First-principles data

With DFT (PBEsol), we obtain for Mn2W (C2/m, No. 12) (remark: without LO-TO splitting) a highest zone-center phonon of 282 cm-1. With DFT (PBEsol), we obtain for Ag2ZnPbTe4 (I-42m, No. 121) (remark: without LO-TO splitting) a highest zone-center phonon of 182 cm-1. Calculations on SrRu2O6 (P-31m, No. 162) with rev-vdW-DF2 (remark: without LO-TO splitting) yield a highest zone-center phonon of 645 cm-1. Experimentally, it has a highest zone-centre phonon of 632.5 cm⁻¹ (layered hexagonal, Ru honeycomb, powder, 300 K, polarized Raman). Calculations on Al5As3Sb2 (R3m) with DFT (PBEsol) (remark: without LO-TO splitting) yield a highest zone-center phonon of 371 cm-1. Calculations on AlB2-type scandium diboride (+1.6% biaxial strain parallel to (0001), zero out-of-plane strain) with HSE12s (remark: without LO-TO splitting) yield a highest zone-center phonon of 794 cm-1. With MACE-MPA-0 (machine-learned potential), we obtain for silver sesquioxide (Fdd2, No. 43) (-3% biaxial strain parallel to (100), zero out-of-plane strain) (remark: without LO-TO splitting) a highest zone-center phonon of 517 cm-1. Calculations on V5Mo (P-3m1, No. 164) (+2.4% (0001) biaxial strain) with DFT (r2SCAN) (remark: without LO-TO splitting) yield a highest zone-center phonon of 288 cm-1. With DFT (PBEsol), we obtain for Co4Al3Sn (P4/mmm, No. 123) (remark: without LO-TO splitting) a highest zone-center phonon of 406 cm-1. With DFT (LDA), we obtain for SiSSe (Ima2, No. 46) (remark: doubtful: it relaxed to a cell whose proportions differ from the given one's by over 8%; without LO-TO splitting) a highest zone-center phonon of 582 cm-1. With CHGNet 0.3.0 (machine-learned potential), we obtain for V2Ni2PtPd (Pmm2, No. 25) (-1.5% (100) biaxial strain) (remark: without LO-TO splitting) a highest zone-center phonon of 218 cm-1. With PET-OMAD-S (machine-learned potential), we obtain for SrZn2N2 (P-3m1, No. 164) (remark: without LO-TO splitting) a highest zone-center phonon of 462 cm-1. With rev-vdW-DF2, we obtain for TaWSe3Te (P3m1) (remark: without LO-TO splitting) a highest zone-center phonon of 283 cm-1. Calculations on GdIr2Ga2 (I4/mmm, No. 139) with hybrid DFT (HSE06) (remark: without LO-TO splitting) yield a highest zone-center phonon of 260 cm-1. With HSE06+D3, we obtain for Ga2TeS4 (C2/m) (remark: without LO-TO splitting) a highest zone-center phonon of 414 cm-1. Calculations on TaPt (P4/mmm, No. 123) with DFT (r2SCAN) (remark: without LO-TO splitting) yield a highest zone-center phonon of 161 cm-1. Calculations on bismuth sulphide (R-3c, No. 167) with hybrid DFT (HSE06) (remark: without LO-TO splitting) yield a highest zone-center phonon of 298 cm-1. With MACE-MPA-0 (machine-learned potential), we obtain for Sr2SnO4 (Cmce) (at 2.5 GPa) (remark: without LO-TO splitting) a highest zone-center phonon of 736 cm-1. With HSE12s, we obtain for Nb2Pd (P4/nmm, No. 129) (P = 2 GPa) (remark: without LO-TO splitting) a highest zone-center phonon of 262 cm-1. Calculations on CsRbAg2BrCl3 (Cm) with DFT (PBEsol) (remark: without LO-TO splitting) yield a highest zone-center phonon of 218 cm-1. With HSE06+D3, we obtain for hcp argon (P = 8 GPa) (remark: without LO-TO splitting) a highest zone-center phonon of 196 cm-1. With DFT (PBEsol), we obtain for AgCuAu2 (Pmm2, No. 25) (remark: without LO-TO splitting) a highest zone-center phonon of 188 cm-1. With DFT (PBEsol), we obtain for zinc-blende GaAs (F-43m) (+3.6% uniaxial strain along [111]) (remark: without LO-TO splitting) a highest zone-center phonon of 260 cm-1. As measured, unstrained GaAs (F-43m) has a highest zone-centre phonon of 269 cm⁻¹ (far-infrared ellipsometry). With DFT (PBEsol), we obtain for CaMgIn2 (Fm-3m, No. 225) (remark: without LO-TO splitting) a highest zone-center phonon of 183 cm-1. With DFT (PBEsol), we obtain for TiNbAl (Imm2) (remark: without LO-TO splitting) a highest zone-center phonon of 327 cm-1.